DFT results

| crystal | symmetry | case | method | remark | result | experiment |
|---|---|---|---|---|---|---|
| α-elemental tin | Fd-3m | - | DFT-PBEsol | - | VRH Poisson's ratio 0.277; empirically predicted hardness HV 3.348 GPa; longitudinal wave speed cL in a polycrystal 3.560 km/s; transverse elastic wave velocity in the polycrystal 1.976 km/s; Debye temperature from elastic constants 200.9 K | Debye temperature 210 K (gray, calorimetric, low-temperature limit); Sn (I41/amd): Poisson's ratio 0.33 (293 K, annealed), Knoop hardness 7.2 kgf/mm² (polycrystal, 25 g load), transverse speed of sound 1.7 km/s; Sn (phase not stated): longitudinal speed of sound 3.32 km/s (plate (bulk) velocity) |
| orthorhombic As1 Ba4 Bi1 | Cmcm | +2.25% isotropic strain within the (100) plane | DFT-PBE | - | longest Ba–X distance (X = first-shell neighbor) 4.443 Å; lattice strain perpendicular to the (100) planes -1.097 % | - |
| hexagonal FePt (iron platinum) | P-6m2 | - | rVV10 | - | cell volume per atom 14.5 Å³ per atom | FePt (P4/mmm): volume 13.80 Å³/atom (diffraction) |
| rhombohedral Bi1 Mn2 O6 Sb1 | R3 | moments aligned ferromagnetically | PBEsol+U | - | net magnetic moment μ 0.80 Bohr magnetons per atom | - |
| rhombohedral Al1 Ga1 O3 | R3m | - | WC | - | mh* (harmonic average over directions) 0.771 mₑ | - |
| hexagonal ordered NiS0.5Se0.5 | P-6m2 | under 1.5 GPa pressure | DFT-PBEsol | - | unit-cell parameter a 3.513 Å; lattice parameter c 5.100 Å; ρ 6.959 g cm⁻³; mean nearest-neighbor separation 2.383 Å; smallest first-neighbour distance of selenium 2.423 Å; longest Se–X distance (X = first-shell neighbor) 2.423 Å | - |
| cubic Laves phase LuAl2 | Fd-3m | - | DFT-PBE | - | density of states within about 0.2 eV of the Fermi energy 0.590 states/eV per atom; shear modulus (VRH average) 60.95 GPa; VRH Young's modulus 147.4 GPa; elastic stiffness c11 179.7 GPa; elastic stiffness c12 36.88 GPa; elastic stiffness c44 54.82 GPa | - |
| hexagonal Nb1 Ti9 | P-6m2 | - | DFT-PBEsol | - | formation energy 0.03 eV atom⁻¹ | - |
| orthorhombic O2 Sn1 Sr1 | Cmc21 | - | DFT (LDA) | - | cell volume per atom 16.1 Å³ per atom | - |
| orthorhombic As4 Er3 Mn4 | Pmmm | - | DFT-PBE | - | cell volume per atom 17.9 Å³ per atom | - |
| orthorhombic Mg1 O4 Si2 | Imma | - | DFT (LDA) | - | formation energy -2.63 eV atom⁻¹ | - |
| B32 LiZn | - | - | DFT-r2SCAN | without LO-TO splitting | highest-frequency Γ mode without LO–TO splitting 405 cm^-1 | - |